First-principles data

| compound | symmetry | system | theory | remark | ionisation energy [eV] | experimental value |
|---|---|---|---|---|---|---|
| M'-type yttrium tantalate | - | (010) face, 11.1 Å film | PBE | - | 7.53 | - |
| magnesium scandium gallium oxide MgScGaO4 | R3m, #160 | (11-20) face, 6.6 Å film | PBEsol | - | 5.93 | - |
| indium aluminum oxide InAlO3 | Cc, #9 | (010) face, 12.1 Å film | PBE | - | 6.55 | - |
| AsPTe3 | C2/m, #12 | 2D sheet, 3 layers | optB86b-vdW | - | 4.62 | - |
| sodium selenate | Fddd, #70 | (010) face, 12.9 Å film | PBE | - | 6.97 | - |
| Sc3BiSb4Se4Te8 | - | 2D sheet | PBE | doubtful | 5.35 | - |
| AuGaSeTe | R3m | (11-20) surface, 8.6 Å film | PBEsol | - | 5.16 | - |
| tin platinum sulfide SnPtS4 | P2/m, #10 | 2D sheet, 1 layer | HSE06 | - | 6.76 | - |
| tungsten molybdenum sulfide WMoS4 | - | 2D sheet, under +2% of biaxial strain in its plane | PBE | - | 5.72 | - |
| Al3As2Sb | Imm2 | (010) surface, 18.8 Å film | PW91 | - | 4.90 | - |
| cadmium zinc oxide CdZn3O4 | P3m1, #156 | (11-20) face, 6.6 Å film | HSEsol | - | 7.09 | - |
| Hf2ZrS6 | C2/m | sheet, 2 layers | PBE+rVV10L | - | 6.35 | - |
| BaZnPF | P4/nmm, #129 | (100) face, 4.2 Å film | HSE06@PBE | - | 4.57 | - |
| SnGeSTe | Cm, #8 | (010) face, 6.3 Å film | PBEsol | - | 4.72 | - |
| delta-gallium selenide | P63mc, #186 | 2D sheet, 3 layers | LDA | - | 5.53 | GaSe (phase not stated): ionisation energy = 5.4 eV |
| Mo2S3Se | C2/m, #12 | 2D sheet, 2 layers | rev-vdW-DF2 | - | 5.85 | - |
| MoSeTe | - | 2D sheet | HSE06@PBE | doubtful | 5.13 | - |
| lead(II) bromide | - | 2D sheet | SCAN | - | 7.33 | - |
| GaAlPAs | P3m1, #156 | (11-20) face, 5.9 Å film | HSE06@PBE | - | 5.91 | - |
| In3PAsSb | Imm2, #44 | (100) face, 6.5 Å film | LAK | - | 4.88 | - |
| Sn3S5Se | - | 2D sheet | HSE06@PBE | doubtful | 7.31 | - |
| wurtzite indium antimonide | - | (11-20) face, 11.7 Å film | PBE | - | 4.68 | InSb (F-43m): ionisation energy = 4.77 eV |
| magnesium cadmium oxide Mg2CdO3 | Immm, #71 | (010) face, 6.7 Å film | rVV10 | - | 5.21 | - |
| cadmium zinc oxide CdZnO2 | P3m1, #156 | (11-20) face, 10.1 Å film | rev-vdW-DF2 | - | 5.89 | - |
| Os2P2NCl | Pc, #7 | (010) face, 5.6 Å film | HSE06@PBE | - | 5.32 | - |
| copper indium oxide | P3m1, #156 | (11-20) face, 5.1 Å film | revPBE | - | 4.51 | - |
| Na3I2Br | P-6m2, #187 | (11-20) face, 8.6 Å film | r2SCAN+D4 | - | 6.48 | - |
| disilicon dinitride oxide | Cmc21, #36 | (110) face, 18.9 Å film | PBE | - | 6.70 | - |
| rutile titanium dioxide | - | (100) face, 11.5 Å film | PBE | - | 7.61 | TiO2 (P42/mnm): ionisation energy = 7.36 eV (single crystal, (001) face, photoelectron spectroscopy) |
| thortveitite-type indium disilicate | - | (110) face, 5.2 Å film | LDA | - | 7.52 | - |
| GeSSe | P3m1, #156 | 2D sheet, 1 layer | r2SCAN+D3(BJ) | doubtful | 6.28 | - |
| Sb4Se3Te3 | C2/m, #12 | 2D sheet, 1 layer | rev-vdW-DF2 | - | 5.34 | - |